DFT results

| formula | space group | functional | remark | highest zone-center phonon [cm-1] | observed |
|---|---|---|---|---|---|
| 1T-zirconium diselenide | - | HSE06+D3 | without LO-TO splitting | 268 | - |
| wurtzite CdSe | P63mc | vdW-DF3-opt2 | without LO-TO splitting | 181 | - |
| scheelite-type calcium molybdate | - | MS2 | without LO-TO splitting | 888 | highest zone-centre phonon = 880 cm⁻¹ (scheelite, powder, Raman) |
| spinel mercury chromium sulfide | - | OFR2 | without LO-TO splitting | 385 | - |
| chalcopyrite copper gallium disulfide | I$\bar{4}$2d | AM05 | without LO-TO splitting | 353 | highest zone-centre phonon = 372 cm⁻¹ (chalcopyrite, Raman spectroscopy) |
| HgTe | F-43m | r²SCAN+D3 | without LO-TO splitting | 105 | HgTe (zinc blende, F-43m): highest zone-centre phonon = 116 cm⁻¹ (film, 1.5 K, resonant Raman scattering) |
| orthorhombic potassium chromate(VI) (K$_2$CrO$_4$) | Pnma | r2SCAN meta-GGA | without LO-TO splitting | 976 | - |
| BiCu3S3 | P212121 | optB88-vdW | without LO-TO splitting | 335 | BiCu3S3 (P212121): highest zone-centre phonon = 331 cm⁻¹ (film, Raman) |
| zincblende aluminium phosphide | - | optB88-vdW | without LO-TO splitting | 429 | zone-centre TO phonon = 54.5 meV (zincblende) |
| Ti$_3$GeC$_2$ MAX phase | - | OFR2 | without LO-TO splitting | 672 | highest zone-centre phonon = 664 cm⁻¹ (highest Raman-active mode, A1g, Raman spectroscopy) |
| rutile-type zinc difluoride | - | PBEsol, harmonic, on the crystal relaxed again in that | without LO-TO splitting | 504 | highest zone-centre phonon = 522 cm⁻¹ (rutile, B2g Raman) |
| NdVO4 | I41/amd | MS2 | without LO-TO splitting | 895 | highest zone-centre phonon = 871 cm⁻¹ (zircon, single crystal, 298 K, A1g, highest Raman-active mode) |
| monoclinic zinc tungstate | - | B3LYP | without LO-TO splitting | 904 | highest zone-centre phonon = 906 cm⁻¹ (Raman spectroscopy) |
| wulfenite (lead(II) molybdate) | I4$_1$/a | vdW-DF-cx | without LO-TO splitting | 861 | highest zone-centre phonon = 876 cm⁻¹ (tetragonal wulfenite, powder, Raman spectroscopy) |
| rocksalt sodium fluoride | - | HSE06 hybrid DFT | without LO-TO splitting | 238 | highest zone-centre phonon = 250.5 cm⁻¹ |
| scheelite strontium tungstate | - | AM05 | without LO-TO splitting | 920 | highest zone-centre phonon = 921 cm⁻¹ (room-temperature Raman scattering) |
| cubic barium fluoride | - | RPBE | without LO-TO splitting | 215 | highest zone-centre phonon = 240.9 cm⁻¹ (fluorite, single crystal, 300 K, Raman spectroscopy) |
| rocksalt lead(II) selenide | - | r²SCAN-L | without LO-TO splitting | 28 | zone-centre TO phonon = 44 cm⁻¹ (300 K) |
| ordered chalcopyrite zinc tin phosphide | - | r²SCAN+D3 | without LO-TO splitting | 363 | - |
| delafossite copper indium oxide | R$\bar{3}$m | DFT (PBEsol) | without LO-TO splitting | 655 | highest zone-centre phonon = 678 cm⁻¹ (3-layer polytype, powder, Raman) |
| H-phase Ti$_2$AlC | - | LAK | without LO-TO splitting | 653 | - |
| delafossite CuFeO2 | R-3m | RPBE | without LO-TO splitting | 602 | highest zone-centre phonon = 692.3 cm⁻¹ (rhombohedral delafossite, single crystal, Raman spectroscopy) |
| scheelite yttrium lithium fluoride | - | SCAN | without LO-TO splitting | 455 | highest zone-centre phonon = 447 cm⁻¹ (Raman) |
| antimonselite (antimony triselenide) | - | DFT (PBE) | without LO-TO splitting | 220 | highest zone-centre phonon = 213.3 cm⁻¹ (orthorhombic Pbnm, single crystal, Raman spectroscopy) |
| tetragonal copper(II) metaarsenite (CuAs$_2$O$_4$) | P4$_2$/mbc | LAK | without LO-TO splitting | 789 | highest zone-centre phonon = 806.4 cm⁻¹ (tetragonal trippkeite (schafarzikite type), 295 K, Raman spectroscopy) |
| pyrophanite (manganese(II) titanate) | - | optB86b-vdW | without LO-TO splitting | 630 | highest zone-centre phonon = 684 cm⁻¹ (ilmenite, ceramic, 300 K, Raman spectroscopy) |
| gamma-cuprous bromide | F$\bar{4}$3m | B3LYP | without LO-TO splitting | 107 | highest zone-centre phonon = 138 cm⁻¹ (single crystal, 80 K, Raman) |
| TmPO4 | I41/amd | revPBE | without LO-TO splitting | 1005 | highest zone-centre phonon = 1061 cm⁻¹ (295 K, micro-Raman) |
| alpha-MoO3 | Pnma | PBE+D3 | D3 may have made this false; without LO-TO splitting | 1030 | highest zone-centre phonon = 996 cm⁻¹ (298 K, b_u Mo-O stretch, infrared) |
| orthorhombic potassium triniobate (KNb$_3$O$_8$) | Cmcm | revPBE+D3 | without LO-TO splitting | 972 | - |
| beta-MnS | F-43m | MS2 | without LO-TO splitting | 294 | MnS (rock salt, Fm-3m): highest zone-centre phonon = 185 cm⁻¹ (infrared reflectance) |
| monoclinic KEuGeS$_4$ | P2$_1$ | DFT-LDA | without LO-TO splitting | 421 | - |